Compound; Space group; System; Theory; Remark; Result; lab value
ordered K₀.₅NaRb₀.₅AgBi; Pm, monoclinic; -; r²SCAN; doubtful: the cell and its end members may not have kept one structure; E_mix (ref. K₃RbAg₂Bi₂ and Na₃RbAg₂Bi₂, both Pm) 18.33 meV per atom; -
CuV₂O₄; Fd3̄m, cubic; -; r²SCAN; not the ground state; volume per atom 10.3 A^3/atom; -
Cd₃Pt₄Ga; I4/mmm, tetragonal; -; PET-OMAD-S (machine-learned potential); -; lowest ω_opt(Γ) (< 0 if imaginary) 62.61 cm-1; -
Ag₂HgSnS₂Se₂; Fmm2, orthorhombic; -2.4% biaxial strain in the (001) plane; PBEsol; -; "strain-induced change in total energy 4.132 meV per atom; mean in-plane normal stress in the tension-positive convention -1.083 GPa"; -
Lu₂Zr₂O₇; C2/m, monoclinic; -; r²SCAN+rVV10; -; m_h* (harmonic average over directions) 1.996 mₑ; -
AlLuO₃; P6̄m2, hexagonal; -; r²SCAN; -; volume per atom 14.0 A^3/atom; -
Al7P2As2Sb3; R3m; -; PBEsol; -; calculated lowest direct bandgap 0.401 eV; -
ordered Mg₀.₇₅Zn₀.₂₅Se; R3̄m, rhombohedral; -; optB86b-vdW; -; m_e* 0.26 mₑ; -
ordered Cs₀.₅K₀.₂₅Rb₀.₂₅AuSe; Imm2, orthorhombic; -1% uniaxial strain along [100]; r²SCAN; -; "a 6.924 Å; unit-cell parameter b 13.75 Å; lattice constant c 8.623 Å; mass density 6.044 g/cc; average distance from each atom to its closest neighbor 2.790 Å; minimum first-shell coordination distance d_min of Se 2.433 Å"; -
tetragonal PbTiO₃; -; -; PBEsol; -; "second-order elastic constant C44 56.51 GPa; S-wave velocity of the polycrystalline material 2.422 km/s; Debye temperature from elastic constants 344.5 K"; C44 65 GPa (perovskite, 300 K, Brillouin scattering), Debye temperature 337 K (polycrystal, calorimetric, specific heat)
CuAl3P2Se2; P-4m2; -; r²SCAN+rVV10; -; m_e* 0.41 mₑ; -
FrPbF₃; R3c, rhombohedral; -; PET-MAD-S 1.6 (machine-learned potential); doubtful; bulk modulus B_0 47 GPa; -
Ni₇Au; Fm3̄m, cubic; -; PBEsol; -; formation energy 0.08 eV atom⁻¹; -
Ta2NbCN2; Ama2; -; r²SCAN; -; DOS within ~0.4 eV of E_F 0.224 states/eV per atom; -
AuPt₂; C2/m, monoclinic; -; HSE12s; -; DOS within ~0.4 eV of E_F 0.779 states/eV per atom; -
Cs₃Au₂Br; Immm, orthorhombic; -; r²SCAN; -; volume per atom 48.5 A^3/atom; -
PdNiAuIn; Pmmm, orthorhombic; -1% biaxial strain in the (001) plane; HSE03; without LO-TO splitting; highest-frequency Γ mode without LO–TO splitting 200 cm-1; -
BaPtF; R3̄m, rhombohedral; -; PBEsol; without LO-TO splitting; highest-frequency Γ mode without LO–TO splitting 238 cm-1; -
VNbWC₃; I4mm, tetragonal; +0.5% uniaxial strain along [100]; r²SCAN; -; lowest ω_opt(Γ) (< 0 if imaginary) 132.5 cm-1; -
BaScAgTe₃; Cmcm, orthorhombic; -; r²SCAN; -; m_e* 0.68 mₑ; -
La₂PdCu; Amm2, orthorhombic; -; r²SCAN; -; "DOS within ~0.2 eV of E_F 0.928 states/eV per atom; ⟨v_F⟩ 3.455 10⁵ m/s; direction-averaged Drude plasma frequency 3.894 eV; (ρλ)_avg over directions 13.54 10⁻¹⁶ Ω m²"; -
RhClIBr; C2, monoclinic; -; MACE-MPA-0+D3(BJ) (machine-learned potential); -; formation energy -0.73 eV atom⁻¹; -
rutile HfO₂; P4₂/mnm, tetragonal; at 2.5 GPa; PBEsol; -; volume per atom 12.3 A^3/atom; HfO2 (P21/c) at ambient pressure: volume 11.53 Å³/atom (diffraction)
PbAt₂; P6₃mc, hexagonal; -; LDA; -; "second-order elastic constant C13 11.61 GPa; second-order elastic constant C33 24.71 GPa; second-order elastic constant C44 7.67 GPa; Poisson's ratio (Voigt–Reuss–Hill average) 0.299"; -